ordered CdS0.8Se0.2 (space group No. 160), (0001) biaxial strain, ε = +1% by Stillinger-Weber (force field) => volume 25.8 Å³ per atom
Fe7Co2 (space group No. 164), (0001) biaxial strain, ε = +0.5% by PET-OMat-S (machine-learned potential) => volume 11.6 Å³ per atom
ScMg3AlO6 (space group No. 160) by rigid-ion Morse (force field) => volume 11.2 Å³ per atom
Zn2TiTe4 (space group I-42m) by PET-OMAD-S (machine-learned potential) => volume 29.9 Å³ per atom
413 MAX phase Ti4AlN3 by GFN1-xTB (tight binding) => volume 10.2 Å³ per atom [experiment: volume = 11.33 Å³/atom (diffraction)]
TiMnIrGe (space group No. 216) by LDA => volume 12.8 Å³ per atom
UCoGa5 (space group No. 123), +1% [001] uniaxial strain by r2SCAN => volume 16.8 Å³ per atom [experiment: unstrained UCoGa5 (P4/mmm): volume = 17.21 Å³/atom (diffraction)]
B-Ta2O5 (space group C2/c), -4.5% uniaxial strain along [100] by PBEsol => volume 11.7 Å³ per atom [experiment: unstrained Ta2O5 (Pmmm): volume = 12.73 Å³/atom (diffraction)]
ordered Zr0.75Hf0.25O2 (space group No. 25) by r2SCAN => volume 11.2 Å³ per atom
MgTl2HfTe4 (space group No. 132) by PBEsol => volume 30.1 Å³ per atom
NaAlSe2 (space group I-42d) by r2SCAN => volume 26.1 Å³ per atom [experiment: NaAlSe2 (C2/c): volume = 24.88 Å³/atom (diffraction)]
ordered SnS0.2Te0.8 (space group No. 44), at 6 GPa by SG4 => volume 26.5 Å³ per atom
Ge3As2Sb (space group No. 12), (001) biaxial strain, ε = -1.5% by rev-vdW-DF2 => volume 24.3 Å³ per atom
thorium nitride fluoride (space group No. 166) by HSE06 => volume 15.6 Å³ per atom
Pt2NiPdS8 (space group No. 2) by rVV10 => volume 18.2 Å³ per atom
YNiCu (space group No. 51), (100) biaxial strain, ε = +2% by SevenNet-0 (machine-learned potential) (remark: doubtful: it relaxed to a cell whose proportions differ from the given one's by over 8%) => volume 17.7 Å³ per atom
Sc3Al2Ga2N7 (space group R3m) by r2SCAN => volume 10.0 Å³ per atom
Mg4RuCu3 (space group No. 123) by SevenNet-0 (machine-learned potential) => volume 15.4 Å³ per atom
SrAg3Ga2 (space group P6/mmm) by MS2 => volume 20.5 Å³ per atom
Li2HgGeS2Se2 (space group No. 42), (001) biaxial strain, ε = -2% by HSE06 => volume 22.5 Å³ per atom
Nb2SiSTe (space group No. 156) by rev-vdW-DF2 => volume 20.9 Å³ per atom
NbTiMoS6 (space group No. 156) by rVV10 => volume 19.3 Å³ per atom
CuIn4AlO8 (space group No. 216) by r2SCAN => volume 12.5 Å³ per atom
HfCoGa2 (space group No. 63), (100) biaxial strain, ε = -1% by PET-OMat-S (machine-learned potential) => volume 15.2 Å³ per atom [experiment: unstrained HfCoGa2 (I4mm): volume = 15.17 Å³/atom (diffraction)]
ordered Sc0.4In0.4Ga0.2N (space group No. 160), at 20 GPa by PET-OMat-S (machine-learned potential) => volume 10.8 Å³ per atom
Y2Co5As2 (space group No. 123) by LDA => volume 14.1 Å³ per atom
In3GaN3Sb (space group No. 156) by rev-vdW-DF2 => volume 18.6 Å³ per atom
Sr2Zn3Al5 (space group No. 115), (110) biaxial strain, ε = +1.5% by PBEsol => volume 21.0 Å³ per atom
ordered Ta0.25Nb1.75N (space group No. 156) by HSE12s => volume 13.4 Å³ per atom
ordered CuInTe1.5S0.5 (space group No. 5), +0.8% [001] uniaxial strain by HSE06 => volume 28.1 Å³ per atom
D019 Fe3Ge (space group P63/mmc), spins parallel by r2SCAN (remark: doubtful) => volume 12.4 Å³ per atom [experiment: Fe3Ge (P63/mmc): volume = 12.21 Å³/atom (diffraction)]
Ag5In2Sn (space group No. 139) by PET-OMat-S (machine-learned potential) => volume 20.6 Å³ per atom